{"formula": "PtKCsCl3Br3", "sg": "R3m", "xc": "GGA-PBE", "Hill shear modulus [GPa]": 4.58, "Hill-averaged Young's modulus [GPa]": 11.63, "elastic stiffness constant C11 [GPa]": 14.60, "elastic stiffness constant C12 [GPa]": 5.45, "elastic stiffness constant C13 [GPa]": 4.47}
{"formula": "TiAl2BaO6", "sg": "P4/mmm", "xc": "MACE-MPA-0 (machine-learned potential)", "Hill shear modulus [GPa]": 81.08, "Hill-averaged Young's modulus [GPa]": 210.1, "elastic stiffness constant C11 [GPa]": 279.5, "elastic stiffness constant C12 [GPa]": 154.0, "elastic stiffness constant C13 [GPa]": 96.05, "elastic stiffness constant C33 [GPa]": 292.3}
{"formula": "zinc-blende ZnSe", "sg": "F-43m", "experiment": "shear modulus 29.1 GPa, Young's modulus 70 GPa, C11 81 GPa (298 K), C44 44.1 GPa (298 K), transverse speed of sound 2.46 km/s", "xc": "PBEsol+D3(BJ)", "Hill shear modulus [GPa]": 22.78, "Hill-averaged Young's modulus [GPa]": 61.72, "elastic stiffness constant C11 [GPa]": 88.71, "elastic stiffness constant C44 [GPa]": 32.54, "shear sound speed (polycrystalline) [km s⁻¹]": 2.033}
{"formula": "Al4P3As", "sg": "Amm2", "xc": "GFN1-xTB (tight binding)", "Hill shear modulus [GPa]": 35.76, "Hill-averaged Young's modulus [GPa]": 91.63, "polycrystalline Poisson's ratio ν (Hill average)": 0.281, "empirical Vickers hardness estimate [GPa]": 5.399, "polycrystalline longitudinal elastic wave velocity v_l [km s⁻¹]": 6.631, "shear sound speed (polycrystalline) [km s⁻¹]": 3.658}
{"formula": "W2Ta3C5", "sg": "C2/m", "xc": "PET-OMat-S (machine-learned potential)", "Hill shear modulus [GPa]": 164.9, "Hill-averaged Young's modulus [GPa]": 422.8}
{"formula": "PbCdTi2", "sg": "Imma", "xc": "PET-OMAD-S (machine-learned potential)", "Hill shear modulus [GPa]": 38.19, "Hill-averaged Young's modulus [GPa]": 101.0, "Γ-point frequency of the computational cell's topmost phonon branch [cm-1]": 239.3, "energy relative to the ordered Pmmm structure [meV atom⁻¹]": -9.752}
{"formula": "Li2NiAs2", "sg": "Cmcm", "xc": "MACE-MPA-0 (machine-learned potential)", "Hill shear modulus [GPa]": 12.76, "Hill-averaged Young's modulus [GPa]": 33.97, "polycrystalline Poisson's ratio ν (Hill average)": 0.331, "polycrystalline longitudinal elastic wave velocity v_l [km s⁻¹]": 3.419, "shear sound speed (polycrystalline) [km s⁻¹]": 1.717, "θ_D^el [K]": 222.7}
{"formula": "wurtzite HgTe", "case": "fixed CdTe cell", "experiment": "unstrained HgTe (F-43m): shear modulus 14.7 GPa, Young's modulus 39.4 GPa (290 K, Hill average from single-crystal stiffnesses), Debye temperature 147.5 K (calorimetric, limit T to 0 K)", "xc": "BLYP", "Hill shear modulus [GPa]": 10.95, "Hill-averaged Young's modulus [GPa]": 29.81, "elastic stiffness constant C33 [GPa]": 64.45, "elastic stiffness constant C44 [GPa]": 9.98, "shear sound speed (polycrystalline) [km s⁻¹]": 1.249, "θ_D^el [K]": 123.7}
{"formula": "NbTaP2", "sg": "R-3m", "xc": "PET-OMAD-S (machine-learned potential)", "Hill shear modulus [GPa]": 55.16, "Hill-averaged Young's modulus [GPa]": 150.6, "elastic stiffness constant C11 [GPa]": 259.8, "elastic stiffness constant C12 [GPa]": 131.2, "elastic stiffness constant C13 [GPa]": 168.8, "elastic stiffness constant C33 [GPa]": 221.7}
{"formula": "AuCs2PCl6", "sg": "P4/mmm", "xc": "GGA-PBEsol", "Hill shear modulus [GPa]": 14.50, "Hill-averaged Young's modulus [GPa]": 37.68, "elastic stiffness constant C11 [GPa]": 78.97, "elastic stiffness constant C12 [GPa]": 31.55, "elastic stiffness constant C13 [GPa]": 14.90, "elastic stiffness constant C33 [GPa]": 33.60}
{"formula": "In2Ga2N3Sb", "sg": "Amm2", "xc": "PET-OMAD-S (machine-learned potential)", "Hill shear modulus [GPa]": 29.65, "Hill-averaged Young's modulus [GPa]": 79.02, "polycrystalline Poisson's ratio ν (Hill average)": 0.333, "polycrystalline longitudinal elastic wave velocity v_l [km s⁻¹]": 4.302, "shear sound speed (polycrystalline) [km s⁻¹]": 2.155, "θ_D^el [K]": 278.1}
{"formula": "Co2RhTa", "sg": "P4/mmm", "xc": "PET-OMat-S (machine-learned potential)", "Hill shear modulus [GPa]": 134.3, "Hill-averaged Young's modulus [GPa]": 339.4, "elastic stiffness constant C11 [GPa]": 366.4, "elastic stiffness constant C12 [GPa]": 196.5, "elastic stiffness constant C13 [GPa]": 171.6, "elastic stiffness constant C33 [GPa]": 344.5}